DFT results

K2NiH6 (P-3m1) by DFT-r2SCAN => D_calc 1.98 g/cm³, decomposition energy (negative if stable) 50 meV/atom, cohesion energy 2.49 eV atom⁻¹
Mn2O3 (Fdd2) by r2SCAN+U+rVV10 => largest atomic magnetic moment 3.36 Bohr magnetons, saturation magnetisation μ_0M_s 1.87 T, magnetic energy difference ΔE = E_other − EFM (lowest-energy other order) 11 meV per magnetic atom [measured: Mn2O3 (Pbca): ordered moment 3.1 μB (for Mn, 2 K, neutron powder diffraction)]
LaNi3 (R-3m) by DFT-r2SCAN (remark: the magnetic order is undecided) => largest atomic magnetic moment 0.19 Bohr magnetons, saturation magnetisation μ_0M_s 0.06 T, absolute spin polarisation at the Fermi level 54 %, magnetic energy difference ΔE = E_other − EFM (lowest-energy other order) 0.0 meV per magnetic atom
YCr4Al8 (I4/mmm) by DFT-PBE => volume 15.9 Å3/atom
Bi2Ge7Te10 (R-3m) by r2SCAN+rVV10 => total magnetic moment per atom 0.00 Bohr magnetons per atom
Ba2ScSbO6 (Fm-3m) by DFT-r2SCAN => high-frequency dielectric constant ε∞ (r2SCAN) 4.20
YScF6 (Fm-3m) by DFT-r2SCAN => D_calc 2.79 g/cm³, decomposition energy (negative if stable) 53 meV/atom, cohesion energy 6.00 eV atom⁻¹
KH4Cl5 (I41/a) by r2SCAN+rVV10 => total magnetic moment per atom 0.00 Bohr magnetons per atom
Rb5K5Cd3O8 (Cm) by DFT-r2SCAN => volume 20.8 Å3/atom
Be2CrF7 (Imma) by r2SCAN+U => volume 22.7 Å3/atom
CaBN (Cmcm) by DFT-r2SCAN => total magnetic moment per atom 0.00 Bohr magnetons per atom
LuPb3 (Pm-3m) by DFT-r2SCAN => E_form -0.22 eV atom⁻¹
LiBC2 (Cmmm) by DFT-r2SCAN => E_form -0.22 eV atom⁻¹
TlNbWO6 (Ima2) by an optimally tuned hybrid (PBE-based, with a spin-orbit correction) => calculated smallest vertical gap minus fundamental gap at the optimally tuned hybrid level 0.01 eV
Li2MgSnSe4 (P2/m) by r2SCAN+rVV10 => D_calc 4.75 g/cm³, decomposition energy (negative if stable) 27 meV/atom, cohesion energy 3.48 eV atom⁻¹ [measured: Li2MgSnSe4 (orthorhombic): density 3.867 g/cm³ (calculated from X-ray cell)]
NpGa2 (P6/mmm) by DFT-r2SCAN => largest atomic magnetic moment 3.85 Bohr magnetons, saturation magnetisation μ_0M_s 0.00 T, absolute spin polarisation at the Fermi level 0.0 %, magnetic energy difference ΔE = E_other − EFM (lowest-energy other order) -15 meV per magnetic atom [measured: ordered moment 2.39 μB (for Np, Mössbauer spectroscopy and magnetization)]